First-principles data

Within HSE06@PBE, Ge4SSe2Te (Pm) (remark: doubtful: the step to a band edge, which was taken from another method's bands, may not hold here) is found to have a theoretical widest gap near the Fermi level of 1.204 eV and a theoretical gap between filled and empty levels of 1.204 eV.
Cd-site Bi (BiCd) in ordered Cd0.5Hg0.5Te (P-4m2) (1 out of 8) was studied in PBEsol+D3(BJ), where its theoretical widest gap near the Fermi level equals 0.304 eV and its theoretical gap between filled and empty levels equals 0.000 eV.
Within HSE06@PBE, neutral antisite Al on the In sublattice (AlIn) in InAlO3 (C2/m) (30 atoms/cell) is found to have a theoretical widest gap near the Fermi level of 3.933 eV and a theoretical gap between filled and empty levels of 3.933 eV.
Within mBJ, CuBiSCl2 (Cmcm) is found to have a theoretical widest gap near the Fermi level of 0.661 eV and a theoretical gap between filled and empty levels of 0.661 eV. In experiments on it, the optical gap is 1.25 eV (at an unstated temperature, by diffuse reflectance, on a polycrystalline sample).
gallium nitride (Cmc21) ((11-20) biaxial strain, ε∥ = -1.2%) was studied in PBEsol0, where its theoretical widest gap near the Fermi level equals 4.028 eV and its theoretical gap between filled and empty levels equals 4.028 eV. As measured, unstrained GaN (P63mc) has a band gap of 3.44 eV (direct).
Ga-site Ni (NiGa) (site 3 of 3) in InGa5N6 (R3) (1 out of 10) was studied in RPBE, where its theoretical widest gap near the Fermi level equals 0.211 eV and its theoretical gap between filled and empty levels equals 0.211 eV.
Within DFT (PBEsol), Si substituting for As in CdAs2 (I4122) (1 in 16) is found to have a theoretical widest gap near the Fermi level of 0.290 eV and a theoretical gap between filled and empty levels of 0.000 eV. Measurements on undoped CdAs2 (tetragonal, I4122) find a band gap of 1.0 eV.
Within DFT (PBEsol), Sb-site Pb (PbSb) (next to 3 S and 3 Te) in GeSb2S2Te2 (R3m) (1 out of 8) is found to have a theoretical widest gap near the Fermi level of 0.334 eV and a theoretical gap between filled and empty levels of 0.000 eV.
Si9C8N (Cm) (close pair) was studied in optB88-vdW, where its theoretical widest gap near the Fermi level equals 2.641 eV and its theoretical gap between filled and empty levels equals 0.000 eV.
CdI2-type magnesium iodide was studied in r²SCANh, where its theoretical widest gap near the Fermi level equals 4.787 eV and its theoretical gap between filled and empty levels equals 4.787 eV.
Sc-site Ca (CaSc) (site 1 of 2) in Sc2Ga3AlN6 (P3m1) (16.7% Ca-doped) was studied in DFT (PBE), where its theoretical widest gap near the Fermi level equals 1.509 eV and its theoretical gap between filled and empty levels equals 0.000 eV.
Within GFN1-xTB (tight binding), N-site S (SN) (site 1 of 2) in β-silicon nitride (1 out of 24) is found to have a theoretical widest gap near the Fermi level of 3.510 eV and a theoretical gap between filled and empty levels of 0.000 eV. In experiments on undoped Si3N4 (amorphous), the band gap is 5.0 eV (approximate value).
GeSi5N8 (Pm) was studied in LAK, where its theoretical widest gap near the Fermi level equals 5.018 eV and its theoretical gap between filled and empty levels equals 5.018 eV.
Within HSE03, CdZn2Te3 (P3m1) is found to have a theoretical widest gap near the Fermi level of 1.496 eV and a theoretical gap between filled and empty levels of 1.496 eV.
Within DFT (PBE), manganese(II) oxide (R-3m) is found to have a theoretical widest gap near the Fermi level of 0.853 eV and a theoretical gap between filled and empty levels of 0.853 eV. When MnO (Fm-3m) is measured, the band gap is 3.7 eV.
CaZnPI (R3m) was studied in HSE06@PBE, where its theoretical widest gap near the Fermi level equals 2.502 eV and its theoretical gap between filled and empty levels equals 2.502 eV.
ordered AlAs0.5Sb0.5 (R3m) was studied in LAK, where its theoretical widest gap near the Fermi level equals 1.054 eV and its theoretical gap between filled and empty levels equals 1.054 eV.
Within HSE03, GeSi2 (Cm) is found to have a theoretical widest gap near the Fermi level of 0.692 eV and a theoretical gap between filled and empty levels of 0.692 eV.
B-site Si (SiB) (site 2 of 2) in GaAl2B2N5 (R3m) (12.5% Si-doped) was studied in DFT (PBE), where its theoretical widest gap near the Fermi level equals 1.706 eV and its theoretical gap between filled and empty levels equals 0.000 eV.
Sb-site Mg (MgSb) in rhombohedral antimony telluride (R-3m) (7.14% Mg-doped) was studied in PBE+D3(BJ), where its theoretical widest gap near the Fermi level equals 0.235 eV and its theoretical gap between filled and empty levels equals 0.000 eV. Measurements on undoped Sb2Te3 (R-3m) find a band gap of 0.3 eV (300 K).
Within PBE+D3, S-site Se (SeS) in alpha-mercury sulfide (1 out of 12) is found to have a theoretical widest gap near the Fermi level of 1.145 eV and a theoretical gap between filled and empty levels of 1.145 eV. Experimentally, undoped HgS (cinnabar (alpha), P3121) has a band gap of 2.1 eV (direct).
Within vdW-DF-cx, a neutral Ba vacancy (VBa) in BaSrHfTiO6 (F-43m) (40 atoms/cell) is found to have a theoretical widest gap near the Fermi level of 2.571 eV and a theoretical gap between filled and empty levels of 0.000 eV.
protactinium pentachloride (C2/c) was studied in HSE06 hybrid DFT, where its theoretical widest gap near the Fermi level equals 3.659 eV and its theoretical gap between filled and empty levels equals 3.659 eV.
Within DFT-LDA, a neutral La vacancy (8-fold site) in La2Cl3I3 (Amm2) (24-atom cell) is found to have a theoretical widest gap near the Fermi level of 1.045 eV and a theoretical gap between filled and empty levels of 0.000 eV.